Calculated properties

compound; space group; system; functional; remark; result; lab value
monoclinic Cd4Hg2Se2TeS3; C2; at p = 2 GPa; PBEsol; -; calculated Eg^dir 0.214 eV; -
rhombohedral AgNaSn2Cl6; R3; -; HSE06; -; volume 30.9 Å^3/atom; -
WNbS4; P-6m2; -; r²SCAN+D3(BJ); without LO-TO splitting; top zone-centre optical mode 423 cm^-1; -
cubic NbVMo2; Fm-3m; -; HSE06; -; formation energy per atom -0.11 eV/atom; -
monoclinic Mg2CdHgZn2Te6; P2; under biaxial strain of +2.4% in the (001) plane; PET-OMat-S (machine-learned potential); without LO-TO splitting; top zone-centre optical mode 240 cm^-1; -
rhombohedral MgCd6Se6Te; R3m; -; PBEsol; -; formation energy per atom -0.61 eV/atom; -
tetragonal LiAlO2; I-42d; -; HISS; -; calculated band-gap energy 8.16 eV; -
rhombohedral Mg2AuCu3; R-3m; -; r²SCAN; -; bulk resistivity at room temperature 9.5 uOhm cm; -
monoclinic MoZr2N; C2/m; -; HSE06; -; electronic density of states near the Fermi level (within about 0.4 eV) 0.537 states/eV per atom; -
orthorhombic CaCdCu4O6; Pmm2; -; MACE-MPA-0 (machine-learned potential); -; "Voigt–Reuss–Hill shear modulus 25.56 GPa; VRH Young's modulus 68.57 GPa; ω_max(Γ) of the simulation cell 555.1 cm^-1; ΔE_mix vs. Pmmn CaCu2O3 and Pmmn CdCu2O3 2.528 meV atom⁻¹; polycrystalline Poisson's ratio ν (Hill average) 0.342; aggregate compressional wave velocity VP 4.402 km s⁻¹"; -
TiNbMoCu; F-43m; +0.5% biaxial strain in the (001) plane; r²SCAN; -; lowest zone-centre optic mode frequency (negative when imaginary) 171.0 cm^-1; -
orthorhombic Hf2CoSn3; Cmmm; -; SevenNet-0 (machine-learned potential); -; bulk modulus K 100 GPa; -
HgZnSSe; Cm; -; HSE06; -; formation energy per atom -0.57 eV/atom; -
Pb5SSe3Te; I4mm; -2.25% uniaxial strain along [001]; HSE06; -; average transverse strain 0.254 %; -
orthorhombic ScOF; Pnma; -; PET-OMAD-S (machine-learned potential); -; "Voigt–Reuss–Hill shear modulus 70.01 GPa; VRH Young's modulus 179.7 GPa; polycrystalline Poisson's ratio ν (Hill average) 0.283; aggregate compressional wave velocity VP 7.587 km s⁻¹; transverse elastic wave velocity in the polycrystal 4.173 km s⁻¹; Debye temperature from elastic constants 622.5 K"; -
trigonal CaSnF6; P312; -; LDA; -; volume 14.3 Å^3/atom; -
orthorhombic HfMoN2; Pmma; -; PET-OMAD-S (machine-learned potential); -; volume 10.6 Å^3/atom; -
orthorhombic Sc5Ga3N8; Pmmm; fixed Sc5In3N8 cell; r²SCAN; -; calculated band-gap energy 1.18 eV; -
tetragonal Hf2ZrCu; P4/mmm; -; SevenNet-0 (machine-learned potential); -; formation energy per atom -0.11 eV/atom; -
ferroelectric LiNbO3; -; -; r²SCAN; -; volume 10.6 Å^3/atom; volume = 10.63 Å³/atom (293 K, diffraction)
trigonal PtPbAsO6; P312; -; BLYP; without LO-TO splitting; top zone-centre optical mode 601 cm^-1; -
monoclinic VMoWS4; Cm; -; PBEsol; not the ground state; "ΔE_mix vs. C2/m VMo2S4 and C2/m VW2S4 -1.727 meV atom⁻¹; polycrystalline Poisson's ratio ν (Hill average) 0.183; aggregate compressional wave velocity VP 5.356 km s⁻¹; transverse elastic wave velocity in the polycrystal 3.336 km s⁻¹; Debye temperature from elastic constants 440.8 K"; -
monoclinic Li2MgSnSe2Te2; C2; -; PBEsol; doubtful; "orientationally averaged electronic relative permittivity εr,∞ 6.668; zero-frequency electronic refractive index (directional average) 2.582"; -
rhombohedral Ca2Rh3Ni; R-3m; uniaxial [1-100] strain of +1%; HSE06; -; calculated band-gap energy 0.00 eV; -